Simulation summary

When Hf$_2$Si (dihafnium silicide) [I4/mcm, no. 140] ((001) in-plane biaxial strain of +2.4%) is calculated with HSEsol, the computed E$_g$ is 0.0 eV. When Mg$_3$Sb$_2$O$_8$ [R$\bar{3}$m, no. 166] is calculated with r2SCANh, the computed E$_g$ is 3.0 eV. We ran TASK on Cs$_2$AgBr [R3m, no. 160] (in the Cs$_2$AgCl lattice) and found that its computed E$_g$ is 3.3 eV. We ran hybrid DFT (HSE06) on Pd2InF8 [C2/m] (+1% uniaxial strain along [010]) and found that its computed E$_g$ is 0.0 eV. We ran DFT (r2SCAN) on CaZrPbO5 [P-1] and found that its computed E$_g$ is 2.0 eV. When Co2N [Pnnm] (+2.4% biaxial strain in the (001) plane, other dimensions held) is calculated with hybrid DFT (HSE06), the computed E$_g$ is 0.0 eV. We ran HSE06+D3(BJ) on TeOF$_2$ [Pca2$_1$, no. 29] and found that its computed E$_g$ is 4.7 eV. We ran DD-RSH-CAM on La$_4$N$_2$O$_3$ [C2/m, no. 12] and found that its computed E$_g$ is 3.2 eV. When Y$_3$SnSb$_4$ [Pm$\bar{3}$m, no. 221] is calculated with hybrid DFT (HSE06), the computed E$_g$ is 0.0 eV. When Cs6OTeS [P3m1] is calculated with DD-RSH-CAM, the computed E$_g$ is 3.6 eV. When ordered Cs$_{0.5}$Li$_{0.5}$I [P4/nmm, no. 129] (uniaxial strain ∥ [001]: -1.5%) is calculated with M06, the computed E$_g$ is 5.0 eV. We ran r2SCAN+D3(BJ)-ATM on LiAgIn$_2$S$_4$ [I$\bar{4}$, no. 82] (in the LiAgGa$_2$S$_4$ lattice) and found that its computed E$_g$ is 2.1 eV. We ran DFT-PBEsol on BaCuAgGeS$_3$Se [P1, no. 1] and found that its computed E$_g$ is 0.8 eV. When FrTlIBr [P2/m] is calculated with hybrid DFT (HSE06), the computed E$_g$ is 3.8 eV. When Rb$_2$Ba$_2$AsSb [P4mm, no. 99] is calculated with TASK, the computed E$_g$ is 2.4 eV. We ran hybrid DFT (HSE06) on Ir$_5$Ni [P4/mmm, no. 123] ((110) in-plane biaxial strain of +1%) and found that its computed E$_g$ is 0.0 eV. When Fe$_6$Al$_3$VSi$_2$ [Cmmm, no. 65] is calculated with HISS, the computed E$_g$ is 0.0 eV. When bcc tantalum is calculated with BEEF-vdW, the computed E$_g$ is 0.0 eV. In experiments on Ta (Im-3m), the band gap is 0 eV (a metal, no gap). We ran DFT (r2SCAN) on SnGe$_7$Si$_4$ [P1, no. 1] ((001) in-plane biaxial strain of -1.6%) and found that its computed E$_g$ is 0.5 eV. When antifluorite magnesium silicide (uniaxial strain ∥ [001]: +2.4%) is calculated with r2SCANh, the computed E$_g$ is 0.7 eV. When unstrained Mg2Si (Fm-3m) is measured, the band gap is 0.78 eV (optical indirect gap). When VFeB2 [Amm2] (at 10 GPa) is calculated with DFT-PBEsol, the computed E$_g$ is 0.0 eV. We ran hybrid DFT (HSE06) on NbC [Cmcm] and found that its computed E$_g$ is 0.0 eV. Experiment gives NbC (phase not stated) a band gap of 0 eV (a metal, no gap). We ran hybrid DFT (HSE06) on BaZrO3 [I4/mcm] (+4.5% shear strain between [110] and [001]) and found that its computed E$_g$ is 4.6 eV. Measurements on unstrained BaZrO3 (perovskite, Pm-3m) find a band gap of 5.0 eV (powder, optical spectroscopy). We ran DFT (LDA) on YSc$_4$GaN$_6$ [P$\bar{3}$m1, no. 164] (in the YSc$_4$InN$_6$ lattice) and found that its computed E$_g$ is 0.2 eV. When Ca$_4$PbTe$_5$ [I4/mmm, no. 139] (under +3.6% shear between [100] and [001]) is calculated with WC, the computed E$_g$ is 1.3 eV. When YMo$_2$B$_6$ [P6/mmm, no. 191] is calculated with hybrid DFT (HSE06), the computed E$_g$ is 0.0 eV. We ran rev-vdW-DF2 on GeSiC3 [R-3m] and found that its computed E$_g$ is 0.2 eV. When low cristobalite (silica) ((001) in-plane biaxial strain of +1%) is calculated with hybrid DFT (HSE06), the computed E$_g$ is 7.3 eV. Measurements on unstrained SiO2 (quartz, P3121) find a band gap of 9.0 eV (approximate). We ran DFT (r2SCAN) on Na$_2$Tl$_2$Se$_5$S [Cm, no. 8] (remark: doubtful: it relaxed to a cell whose proportions differ from the given one's by over 8%) and found that its computed E$_g$ is 1.0 eV. When TiIrCo$_2$ [P4/mmm, no. 123] is calculated with r2SCAN+SOC, the computed E$_g$ is 0.0 eV. We ran evGW@r2SCAN on Cs$_4$Cu$_4$Te$_3$Se [Cm, no. 8] and found that its computed E$_g$ is 2.4 eV. We ran hybrid DFT (HSE06) on CoNiCu4 [P4/mmm] and found that its computed E$_g$ is 0.0 eV.